Simulation summary

PET-MAD-S 1.6 (machine-learned potential) predicts that α-Ta5Si3 (I4/mcm) (+0.5% biaxial strain in the (110) plane) has an energy relative to the unstrained cell of 0.894 meV/atom and a mean in-plane stress, positive in tension of 1.877 GPa.
DFT (PBEsol) gives MoV3O8 (C2/m, No. 12) a net moment of 0.31 μB/atom.
PBEsol0 predicts that Sr2CaHf2O7 (I4mm, No. 107) has a calculated smallest direct gap of 6.112 eV.
DFT (PBEsol) predicts that TaNbC2 (P3m1) (on the lattice of TaNbN2) has a mean distance to the nearest neighbour of 2.036 Å and a mean distance from the C site to its 4 nearest neighbours of 2.045 Å.
DFT-LDA gives fluorite-type CoSi2 (Fm-3m) (-1% biaxial strain in the (001) plane) a lowest optical phonon at the zone centre (negative if imaginary) of 336.3 cm⁻¹.
MACE-MPA-0 (machine-learned potential) gives Mn3IrAl3Sn (P-6m2, No. 187) (biaxially strained by -2.4% in the (0001) plane) a volume of 14.0 Å³/atom.
HSE06@PBE predicts that Ga3AlB2N6 (Cm) has a calculated smallest direct gap of 4.125 eV.
r²SCAN+rVV10 predicts that FeSe (Cmme) (+3% uniaxial strain along [010]) has a largest spin moment on one atom of 2.764 μB.
GFN1-xTB (tight binding) predicts that ZrSi2N4 (Pm, No. 6) (+1% uniaxial deformation along [100]) (remark: doubtful: it relaxed to a cell whose proportions differ from the given one's by over 8%) has a calculated smallest direct gap of 1.209 eV.
DFT (r2SCAN) gives InGa2Al2N5 (R3m, No. 160) (biaxially strained by -2.4% in the (11-20) plane) a strain normal to the (11-20) plane of 1.593 %.
PBE+D3(BJ) predicts that In2AlAs3 (I-4m2) has an elastic constant C33 of 83.76 GPa, an elastic constant C44 of 39.15 GPa, a Poisson's ratio (Hill average) of 0.284, a Vickers hardness (empirical estimate) of 4.491 GPa, a longitudinal speed of sound in a polycrystal of 4.447 km/s and a transverse speed of sound in a polycrystal of 2.441 km/s.
DFT (PBEsol) predicts that Cs2MnS2 (Ibam) has a volume of 31.7 Å³/atom. In experiments on it, the volume is 33.54 Å³/atom (diffraction).
PET-MAD-S 1.6 (machine-learned potential) gives CoPd3GeSi3 (Pm, No. 6) (biaxially strained by +1% in the (001) plane) an energy relative to the unstrained cell of 1.994 meV/atom and a mean in-plane stress, positive in tension of 2.223 GPa.
mBJ gives ordered Sc0.75In0.25N (Cmmm, No. 65) a calculated band gap of 1.74 eV.
PET-OMAD-S+D3(BJ) (machine-learned potential) gives HfSiO4 (I4_1md, No. 109) a volume of 10.0 Å³/atom. As measured, HfSiO4 (I41/amd) has a volume of 10.73 Å³/atom (diffraction).
MACE-MPA-0 (machine-learned potential) gives rock-salt HfC a longitudinal speed of sound in a polycrystal of 6.678 km/s, a transverse speed of sound in a polycrystal of 4.037 km/s and an elastic Debye temperature of 571.3 K. Measurements on it find a Debye temperature of 553 K (from elastic constants, per gram-atom basis, average or preferred value).
DFT-LDA predicts that zinc-blende InP has a shear modulus (Hill average) of 33.90 GPa, a Young's modulus (Hill average) of 87.68 GPa, an elastic constant C11 of 100.2 GPa, an elastic constant C12 of 55.98 GPa and an elastic constant C44 of 45.13 GPa. Experimentally, it has a shear modulus of 34.3 GPa (isotropic average of measured elastic constants), a Young's modulus of 95 GPa (polycrystal), a C11 of 102.2 GPa (zinc blende, 300 K), a C12 of 57.6 GPa (single crystal, 298 K) and a C44 of 46 GPa.
r²SCAN+rVV10 gives W2MoO6 (P3m1, No. 156) a hole mass (harmonic mean over directions) of 0.487 m_e.
rev-vdW-DF2 gives CuSnO2 (P4mm, No. 99) a volume of 15.5 Å³/atom.
DFT-LDA predicts that orthorhombic NiGe (+2.25% shear deformation between [001] and [010]) (remark: doubtful: the k-mesh, or the interpolation on it, may be too coarse) has a density of states within about 0.2 eV of the Fermi level of 0.273 states/eV per atom.
MACE-MPA-0 (machine-learned potential) gives Heusler MnNi2Sb (Fm-3m) an energy of formation of -0.14 eV/atom.
DFT (PBE) gives HfNi2Sb (P63/mmc) a volume of 15.9 Å³/atom.
PET-OMat-S (machine-learned potential) gives CsYCd8 (C2/m, No. 12) a bulk modulus of 17 GPa.
DFT (PBE) gives rutile WO2 (P4_2/mnm, No. 136) a density of 10.63 g/cm³, a mean distance to the nearest neighbour of 1.983 Å, a lattice constant a of 4.995 Å, a lattice constant c of 2.702 Å and a mean distance from the W site to its 6 nearest neighbours of 2.031 Å. In the lab, WO2 (P21/c) shows a density of 10.8 g/cm³.
DFT (PBE) gives Al2TaNbO8 (Cm, No. 8) (+1.5% equibiaxial strain in (001), other strain components zero) a mean electron mass of 1.67 m_e.
DFT (PBEsol) predicts that KSrCO3F (P-6m2) has a calculated band gap of 4.16 eV. When KSrCO3F (P-6m2) is measured, the optical gap is 6.36 eV (single crystal, UV transmission cut-off wavelength).
PET-MAD-S 1.6+D3(BJ) (machine-learned potential) gives CuAlTe2 (P3m1) a volume of 27.1 Å³/atom.
DFT (PBE) predicts that cubic SrZrO3 (Pm-3m, No. 221) (at a pressure of 5 GPa) (remark: doubtful) has a hole mass (harmonic mean over directions) of 1.264 m_e.
r²SCAN+D3(BJ) gives Ti2CTe2 (I4/mmm, No. 139) (at a pressure of 6 GPa) a density of states within about 0.2 eV of the Fermi level of 0.590 states/eV per atom.
DFT (PBE) gives Cu3Al (Pmmn) an energy of formation of -0.19 eV/atom. As measured, Cu3Al (phase not stated) has a formation enthalpy of -16.8 kcal/mol (298 K).
DFT (r2SCAN) gives AgCu2Sn (Pm, No. 6) a volume of 15.8 Å³/atom.
GLLB-SC gives a freestanding sheet of SnSe (in-plane εxx = εyy = +1%) (remark: doubtful) a hole mass (harmonic mean over directions) of 0.126 m_e.